Q: What does DFT-r2SCAN give for Nb substituting for Zr in Zr2Ag3 (space group I4/mmm) (1 in 10)?
A: The ΔE_sub is 0.9 eV.

Task: estimate the DFT-HSE06 result for Ta3NbB4 (space group Pm-3m).
Answer: theoretical band gap Eg 0.0 eV

Q: What does AM05 give for silver incorporated on the ruthenium sublattice (Ag_Ru) in Co₅RuTa₂ (space group Cmmm) (1 in 4) (remark: doubtful: it includes the strain energy of another functional's geometry)?
A: The ΔE_sub is 1.2 eV.

Task: estimate the DFT (LDA) result for P substituting for Bi in LaYBi2 (space group R-3m) (1 in 14).
Answer: density of states within about 0.4 eV of the Fermi energy 0.191 states/eV per atom

Task: estimate the DFT-r2SCAN result for Sc4Ni6Sn3Ge (space group Pm).
Answer: volume 16 Å³ per atom

Task: estimate the rVV10 result for neutral antisite gallium on the bismuth sublattice (Ga_Bi) in SnGaBiTe (space group R3m) (28-atom cell, from the pure elements).
Answer: formation energy 0.5 eV

Task: estimate the DFT-HSE06 result for B substituting for Zn (4-fold site) in Zn2TiO4 (space group P4322) (1 in 8).
Answer: theoretical largest energy gap near the Fermi level 2.925 eV, theoretical occupied-unoccupied gap 0.000 eV, net spin magnetisation per cell 1 μ_B and max. atomic spin moment ms 0.295 μ_B
In experiments on undoped Zn2TiO4 (cubic inverse spinel, Fd-3m), the optical gap is 3.56 eV (direct Tauc plot, phase assigned within multiphase powder, diffuse reflectance Tauc plot).

Q: What does DFT-r2SCAN give for PtCoFe₂B₂ (110) (space group Fmm2) (7.4 Å film)?
A: The magnetic moment is 1.1 μ_B/atom.

Task: estimate the DFT-r2SCAN result for titanium incorporated on the zirconium sublattice (Ti_Zr) in ZrAg₂Rb₂S₂Se₂ (space group C2) (1 in 4).
Answer: ΔE_sub 0.4 eV

Q: What does DFT (LDA) give for Au₂Nb (001) (space group Cmcm) (7.2 Å film) (remark: doubtful: it includes the strain energy of another functional's geometry)?
A: The surface energy is 1.6 J/m².

Q: What does WC give for α-Cr?
A: The density of states within about 0.4 eV of the Fermi energy is 0.769 states/eV per atom.

Task: estimate the DFT-PBEsol result for hafnium incorporated on the titanium sublattice (Hf_Ti) (site 2 of 3) in ZnRu₆Ti₅ (space group C2/m) (1 in 10).
Answer: a 7.494 Å, cell length b 12.86 Å, c 4.305 Å, mean dopant-site bond length (CN = 14) 2.847 Å and ΔV/V (per-atom volumes) 1.508 %

Q: What does DFT-r2SCAN give for neutral antisite indium on the rhodium sublattice (In_Rh) in InNiRh₂B (space group P4/mmm) (30-atom cell)?
A: The average outward displacement of the defect's nearest neighbors is 0.111 Å and the greatest distance moved by any host atom is 0.210 Å.

Q: What does DFT-PBEsol give for RhSrGe₃ (space group I4mm)?
A: The volume is 20 Å³ per atom.

Task: estimate the DFT-r2SCAN result for In₂Au₆Pd (010) (space group C2/m) (6.2 Å film).
Answer: density of states within about 0.2 eV of the Fermi energy 0.278 states/eV per atom

Task: estimate the DFT-HSE06 result for a neutral vanadium vacancy (Vac_V) in MoV (space group Fd3̄m) (32-atom cell, V-rich) (remark: doubtful: it includes the strain energy of another functional's geometry).
Answer: formation energy 3.7 eV

Task: estimate the DFT-HSE06 result for AlAuTi (100) (space group I4mm) (8.8 Å film).
Answer: WF 3.7 eV

Task: estimate the DFT-PBEsol result for iridium at a substitutional site (Ir_Al) in Al (space group Immm) (1 in 48).
Answer: a 2.849 Å, cell length b 2.837 Å, c 3.955 Å, mean dopant-site bond length (CN = 12) 2.757 Å and ΔV/V (per-atom volumes) -1.123 %

Task: estimate the DFT-HSE06 result for nickel incorporated on the cobalt sublattice (Ni_Co) (next to 4 Al, 4 Co and 4 Ta) in Al₃Co₃NbTa (space group P4mm) (1 in 12) (remark: doubtful).
Answer: ΔE_sub -0.2 eV

Q: What does DFT-r2SCAN give for iridium incorporated on the palladium sublattice (Ir_Pd) in B2 CuPd (1 in 16)?
A: The ΔE_sub is 1.2 eV.

Task: estimate the rVV10 result for a two-dimensional crystal of ZrS₂Br₂ (space group P1̄) (4 layers).
Answer: IP 6.1 eV

Q: What does rev-vdW-DF2 give for BiAs5Sb2Se4Te8 (space group Pm) (remark: doubtful: the cells may differ in a second way, such as a distortion that only some of them made, so their differences needn't come from the stated change)?
A: The mixing enthalpy with respect to R3m Bi₃SbSe₂Te₄ and R3m As₃SbSe₂Te₄ is 14.43 meV atom⁻¹.

Q: What does PET-OMat-S (machine-learned potential) give for Ru₄Ti₅MgZr₂ (space group I4mm) (close pair)?
A: The E_int of the pair (< 0 for attraction) is 0.377 eV.

Q: What does DFT-r2SCAN give for AgNiCaGe (100) (space group P4/nmm) (3.9 Å film)?
A: The avg. NN distance rNN is 2.478 Å, the height difference between the highest and lowest nuclei in the film is 2.864 Å and the closest atom–atom distance is 2.217 Å.

Q: What does AM05 give for zinc incorporated on the iridium sublattice (Zn_Ir) (site 1 of 2) in IrNb (space group Pmma) (1 in 12) (remark: doubtful: the average over energy may be far from the value at the Fermi level itself, and can even change the other way)?
A: The density of states within about 0.4 eV of the Fermi energy is 0.837 states/eV per atom.

Task: estimate the DFT-PBEsol result for arsenic incorporated on the sulfur sublattice (As_S) in Mg₂OS (space group Pmmn) (1 in 8).
Answer: theoretical largest energy gap near the Fermi level 2.177 eV and theoretical occupied-unoccupied gap 0.147 eV

Q: What does HISS+SOC give for ordered CdS₀.₈Se₀.₂ (space group I4̄)?
A: The theoretical band gap Eg is 2.3 eV.

Q: What does DFT (LDA) give for a sheet of SnTe (space group Pnma) (2 layers)?
A: The IP is 4.4 eV.

Task: estimate the DFT-r2SCAN result for ZnTi₂Zr₃ (110) (space group P4/mmm) (4.3 Å film).
Answer: density of states within about 0.2 eV of the Fermi energy 0.988 states/eV per atom

Task: estimate the DFT-PBEsol result for Li2O (space group P42/mnm).
Answer: theoretical band gap Eg 3.5 eV
In experiments on Li2O (Fm-3m), the band gap is 8.0 eV.

Q: What does DFT-HSE06 give for a (001) slab of NbZr₄C₄ (about 9 Å thick (on the ordered crystal's own axes), with Si for the outermost C)?
A: The WF is 4.5 eV.

Q: What does DFT-r2SCAN give for MoTi₄N₄ (001) (space group I4/m) (8.4 Å film)?
A: The avg. NN distance rNN is 2.038 Å, the height difference between the highest and lowest nuclei in the film is 6.481 Å and the closest atom–atom distance is 1.997 Å.